compound & space group & system & theory & remark & computed Eg^dir [eV] & observed \\
\hline
Sn3As4 & I-43d & - & HSEsol & doubtful: the step to a band edge, which was taken from another method's bands, may not hold here & 0.520 & - \\
Ca2SbPO6 & Fm-3m & - & GGA-PBEsol & - & 3.076 & - \\
HfSSe & P6_3mc & - & PW91 & - & 1.518 & - \\
WSSe & P-6m2 & - & DFT-LDA & - & 0.982 & WSSe (alloy, P63/mmc): optical gap = 1.77 eV (1 layer, micro-photoluminescence peak) \\
ScAlN2 & C2/m & - & mBJ & - & 2.611 & - \\
CdHgPCl & Pmm2 & +2.4% biaxial strain in the (010) plane, other dimensions held & r²SCAN+rVV10 & - & 1.451 & - \\
CuCo4AlSe8 & F-43m & -1.5% uniaxial strain along [111] & PBE0 & - & 2.333 & - \\
HfZr3O8 & P-4m2 & -2% uniaxial strain along [110] & GW (G0W0 from PBE) & - & 5.708 & - \\